Ta2FeB2 (P4/mbm): theory against experiment

Lattice constant a
- calculated, DFT-r2SCAN: 5.9 Å
- calculated, DFT-PBEsol: 5.812 Å
- calculated, DFT-PBE: 5.884 Å
- expt.: 5.862 Å (powder X-ray diffraction refinement)

Lattice constant c
- calculated, DFT-PBE: 3.272 Å
- calculated, DFT-r2SCAN: 3.231 Å
- calculated, DFT-PBEsol: 3.258 Å
- expt.: 3.276 Å (powder X-ray diffraction refinement)